First-principles data

[r2SCAN] RbIrSbO6 (P312): average volume per atom = 16.9 Å³/atom
[r2SCAN] RuIn3 (P42/mnm), uniaxial strain ε = -0.8% along [100]: average volume per atom = 22.5 Å³/atom
[HSE06+D3] Ga7AlSe5S3 (P3m1), at p = 2 GPa: average volume per atom = 22.4 Å³/atom
[SevenNet-l3i5 (machine-learned potential)] Mn3CuAl4 (Pmmm): average volume per atom = 12.7 Å³/atom
[PBEsol] Li2UO4 (lithium uranate) (Cmmm): average volume per atom = 12.7 Å³/atom [experiment: Li2UO4 (Pnma): volume = 11.73 Å³/atom (diffraction)]
[rVV10] C51H33Cl3O4S4 (P1): average volume per atom = 10.7 Å³/atom [experiment: volume = 11.00 Å³/atom (150 K, diffraction)]
[rVV10] Sn2SiPTe2 (P-4m2): average volume per atom = 26.6 Å³/atom
[PET-MAD-S 1.6 (machine-learned potential)] Zr7C3N4 (R-3m): average volume per atom = 12.6 Å³/atom
[PBEsol] V2NiRu7Si6 (Fmm2), (001)-plane biaxial strain: -2.25%: average volume per atom = 12.1 Å³/atom
[r2SCAN+D3(BJ)] Zr2TaS5Te (Cm): average volume per atom = 23.2 Å³/atom
[PET-OMat-S+D3(BJ) (machine-learned potential)] CaGa2SSe3 (P1): average volume per atom = 24.8 Å³/atom
[PBEsol] RuCoAg2Al6 (P3m1), (10-10)-plane biaxial strain: -3.6%: average volume per atom = 15.0 Å³/atom
[PET-OMAD-S (machine-learned potential)] HfZr2Li3 (I4/mmm): average volume per atom = 17.9 Å³/atom
[PBEsol] RaCr2Bi2 (I4/mmm): average volume per atom = 28.1 Å³/atom
[PET-OMat-S (machine-learned potential)] CrNi5 (Cmmm): average volume per atom = 10.9 Å³/atom
[HSE06] KSbSeTe (R3m): average volume per atom = 32.3 Å³/atom
[PET-MAD-S 1.6 (machine-learned potential)] alpha-cristobalite silicon dioxide: average volume per atom = 14.4 Å³/atom [experiment: volume = 14.27 Å³/atom (296 K, diffraction)]
[rVV10] C6H2Ga2Cl2O4 (P-1), -0.8% uniaxial strain along [100]: average volume per atom = 13.0 Å³/atom
[PBEsol] Fe3Co2PdNi6 (Pmm2): average volume per atom = 11.0 Å³/atom
[LDA] half-Heusler TiCoSb (F-43m): average volume per atom = 15.9 Å³/atom
[r2SCAN-L] ScPd6Te (P4/mmm): average volume per atom = 16.5 Å³/atom
[PBEsol] KCuZnO2 (C2/m): average volume per atom = 15.1 Å³/atom
[optPBE-vdW] MgSc2Ge2 (P4/mbm): average volume per atom = 19.6 Å³/atom
[LDA] Sc4AsTe4 (C2/m): average volume per atom = 24.7 Å³/atom
[PBEsol] Pb3Hg2S4Te (R3m): average volume per atom = 24.7 Å³/atom
[PBEsol] WGe2 (Pnma): average volume per atom = 15.6 Å³/atom
[r2SCAN] rhombohedral UCdO4: average volume per atom = 12.6 Å³/atom [experiment: UCdO4 (Cmmm): volume = 14.09 Å³/atom (diffraction)]
[r2SCAN] Ga3Al5P7As (R3m), (0001)-plane biaxial strain: +0.75%: average volume per atom = 20.9 Å³/atom
[PBEsol] Nb3SiC (Cmcm): average volume per atom = 14.1 Å³/atom
[rVV10] C24H28N2O4 (C2/c), at 1 GPa: average volume per atom = 8.4 Å³/atom [experiment: C24H28N2O4 (C2/c) at ambient pressure: volume = 9.47 Å³/atom (173 K, diffraction)]
[PBEsol] Sr2MgTe3 (P-3m1), P-3m1 order with 33% unlike pairs: average volume per atom = 32.5 Å³/atom
[MACE-MPA-0 (machine-learned potential)] CoNi5Si3 (Amm2): average volume per atom = 10.9 Å³/atom